3R-ZrCl₂ (R3m)
functional: rev-vdW-DF2
remark: not checked against measurements
formation energy: -1.9 eV/atom
expt.: ZrCl2 (phase not stated): formation enthalpy = -502 kJ/mol (298.15 K)

D022 Al3Ta (I4/mmm)
functional: optB88-vdW//rev-vdW-DF2 in VASP
formation energy: -0.3 eV/atom
expt.: formation enthalpy = -26.1 kcal/mol, or -0.283 eV/atom (298 K)

Ni3Si (Pm-3m)
functional: PBEsol on rescaled r2SCAN geometries
formation energy: -0.5 eV/atom
expt.: formation enthalpy = -149 kJ/mol, or -0.386 eV/atom (298 K)

MoAl₄ (Cm)
functional: optB88-vdW//rev-vdW-DF2
formation energy: -0.3 eV/atom

alpha-Co₂Si
functional: optB88-vdW//rev-vdW-DF2
remark: a lower electronic state may exist
formation energy: -0.4 eV/atom
expt.: formation enthalpy = -115.4 kJ/mol

MoN (Pnma)
functional: RPBE on rescaled r2SCAN geometries
formation energy: -0.2 eV/atom
expt.: MoN (phase not stated): formation enthalpy = -70 kJ/mol

wurtzite CuH
functional: optB88-vdW//rev-vdW-DF2
remark: not checked against measurements
formation energy: 0.1 eV/atom
expt.: formation enthalpy = 5.1 kcal/mol, or 0.111 eV/atom (298 K)

NiSi (Pnma)
functional: r²SCAN
formation energy: -0.5 eV/atom
expt.: formation enthalpy = -21.41 kcal/mol (298 K)

Mo₃Al₈ (C2/m)
functional: optB88-vdW//rev-vdW-DF2
formation energy: -0.3 eV/atom

Sc7Cl10 (C2/m)
functional: RPBE//rev-vdW-DF2
remark: not checked against measurements; has imaginary modes; open d shells are described poorly without a U
formation energy: -1.6 eV/atom

MoBr2 (Cmce)
functional: rev-vdW-DF2
remark: not checked against measurements
formation energy (from solid Mo and Br₂ gas): -0.9 eV/atom

CrB-type HfAl (Cmcm)
functional: r2SCAN+rVV10//rev-vdW-DF2
formation energy: -0.5 eV/atom
expt.: formation enthalpy = -79.79 kJ/mol (direct synthesis calorimetry)

IrP₂ (P2₁/c)
functional: rev-vdW-DF2
remark: not checked against measurements
formation energy (from solid Ir and black phosphorus): -0.7 eV/atom

Ni₄B₃ (Pnma)
functional: rev-vdW-DF2
remark: not checked against measurements
formation energy: -0.3 eV/atom
expt.: formation enthalpy = -179.1 kJ/mol, or -0.2652 eV/atom (orthorhombic, 298 K)

Ni₃₁Si₁₂ (P321)
functional: optB88-vdW//rev-vdW-DF2
formation energy: -0.4 eV/atom
expt.: formation enthalpy = -1850 kJ/mol

Ni₂B (I4/mcm)
functional: rev-vdW-DF2
remark: not checked against measurements
formation energy: -0.3 eV/atom
expt.: formation enthalpy = -63.8 kJ/mol (tetragonal, 298 K)

RuO₂ (P4₂/mnm)
functional: r²SCAN
remark: run without spin, though r2SCAN would give the crystal moments
formation energy: -1.2 eV/atom
expt.: formation enthalpy = -306 kJ/mol, or -1.06 eV/atom (tetragonal, 298 K)

Zr₂Si (I4/mcm)
functional: rev-vdW-DF2
formation energy: -0.8 eV/atom
expt.: formation enthalpy = -210 kJ/mol (298 K)

TiP2 (Pnma)
functional: rev-vdW-DF2
remark: not checked against measurements
formation energy (from solid Ti and black phosphorus): -0.9 eV/atom

TaC (Fm3̄m)
functional: optB86b-vdW on r2SCAN geometries
formation energy (against diamond): -0.7 eV/atom

Co2Al5 (P63/mmc)
functional: r2SCAN+rVV10//rev-vdW-DF2
formation energy: -0.4 eV/atom
expt.: formation enthalpy = -70 kcal/mol, or -0.434 eV/atom (298 K)

CsCl-type IrAl
functional: r2SCAN+rVV10//rev-vdW-DF2
formation energy: -1.0 eV/atom
expt.: formation enthalpy = -185.5 kJ/mol (powder, direct synthesis calorimetry)

γ-brass Ni₂Zn₁₁
functional: RPBE//rev-vdW-DF2
remark: not checked against measurements
formation energy: -0.1 eV/atom

Pt8Al21 (I41/a)
functional: r2SCAN+rVV10//rev-vdW-DF2
formation energy: -0.8 eV/atom
expt.: formation enthalpy = -2088 kJ/mol (quoted from the de Boer and Pretorius compilations)